| compound | symmetry | case | experimental value | method | remark | result |
|---|---|---|---|---|---|---|
| C8H6N2O2Se4 | P-1 | at the lattice parameters of C8H6N2O2S4 | - | GGA-PBEsol | - | calculated energy gap 0.5 eV |
| Eu2MnH6 | P-3m1 | - | - | TM | - | mean density of states in a window of roughly ±0.2 eV centred on EF 1.635 states/eV per atom; spin polarization near EF 91.61 %; maximum site-projected spin moment 6.416 μB |
| Ru2FeAl | Fm-3m | +1.6% biaxial (110) strain at constant perpendicular cell length | - | r2SCAN meta-GGA | not the ground state | total magnetic moment per atom 0.8 μB/atom |
| SrLi2Se2 | I41/amd | - | - | evGW@r2SCAN | - | calculated energy gap 4.4 eV |
| ordered Mg0.75Hg0.25S0.25Se0.75 | Pm | - | - | r2SCAN meta-GGA | - | CBM effective mass 0.19 m_e |
| Zr6GaSi | P-6m2 | - | - | GGA-PBEsol | - | average volume per atom 20 Å3/atom |
| C6H2F4O2 | P21/c | +3% biaxial strain in the (010) plane, other dimensions held | - | rVV10 | - | CBM effective mass 0.62 m_e |
| BaTa2Se2S4 | Cm | pressurized to 2 GPa | - | GGA-PBEsol | - | calculated energy gap 0.8 eV |
| Zr3Ru2Pt | P4/mmm | under biaxial strain of +2% in the (001) plane | - | PET-OMat-S (machine-learned potential) | - | E(ε) − E(0) 7.357 meV per atom; average in-plane stress (tensile positive) 2.973 GPa |
| BaNbS3 | Pm-3m | +1.5% biaxial strain in the (001) plane | - | PET-MAD-S 1.6 (machine-learned potential) | - | average volume per atom 24 Å3/atom |
| Ga2Si4O11 | P-1 | on the lattice of Al2Si4O11 | - | HSE06+D3 | - | CBM effective mass 0.51 m_e |
| Y4SeO2 | R-3m | under biaxial strain of +1% in the (11-20) plane | - | HSE06 hybrid DFT | - | average volume per atom 20 Å3/atom |
| Ti2CdI4 | C2/m | under biaxial strain of +0.8% in the (001) plane | - | SOGGA | - | calculated energy gap 0.0 eV |
| Ti5Co6Cu | Immm | uniaxial strain ∥ [001]: -1.5% | - | r2SCAN meta-GGA | - | average volume per atom 12 Å3/atom |
| ScHf3C2S2 | P3m1 | - | - | RPA@r2SCAN | - | formation energy -1.5 eV per atom |
| BaPdLiGa | R3m | - | - | DFT-LDA | - | mean density of states in a window of roughly ±0.2 eV centred on EF 0.760 states/eV per atom; mean carrier speed at the Fermi energy 3.321 10⁵ m/s |
| InGa6N7 | R3m | -0.5% uniaxial strain along [1-100] | - | GGA-PBEsol | - | CBM effective mass 0.13 m_e |
| BaSe2Mo2O11 | Cmc21 | +2.25% biaxial strain in the (010) plane | BaSe2Mo2O11 (Cmc21): a = 15.883, b = 7.887, c = 7.78 Å (single crystal, single-crystal diffraction, on the paper's own axes) | GGA-PBEsol | - | a 16.26 angstrom; b-axis length 7.695 angstrom; c-axis length 7.972 angstrom; calculated density 4.417 g/cm³; avg. NN distance rNN 1.803 angstrom; d_min(Mo–first shell) 1.721 angstrom |
| Ta5Pd | C2/m | - | - | PET-OMAD-S (machine-learned potential) | - | formation energy -0.1 eV per atom |
| TiSi3NbC5 | P3m1 | uniaxial strain ∥ [0001]: -1% | - | r2SCAN meta-GGA | - | mean transverse strain ε_trans 0.235 % |
| Rh4Au2Ni5 | P-1 | - | - | rVV10 | - | mean density of states in a window of roughly ±0.4 eV centred on EF 1.582 states/eV per atom; spin polarization near EF -17.19 %; maximum site-projected spin moment 0.495 μB |
| W2AgTe4 | P3m1 | - | - | MACE-MPA-0 (machine-learned potential) | doubtful: it includes the strain energy of another functional's geometry | formation energy 0.0 eV per atom |
| Ni3CdAl2 | P4/mmm | - | - | r2SCAN meta-GGA | - | average volume per atom 13 Å3/atom |
| MnCoZrSi2 | I-4m2 | - | - | GGA-PBEsol | - | calculated energy gap 0.0 eV |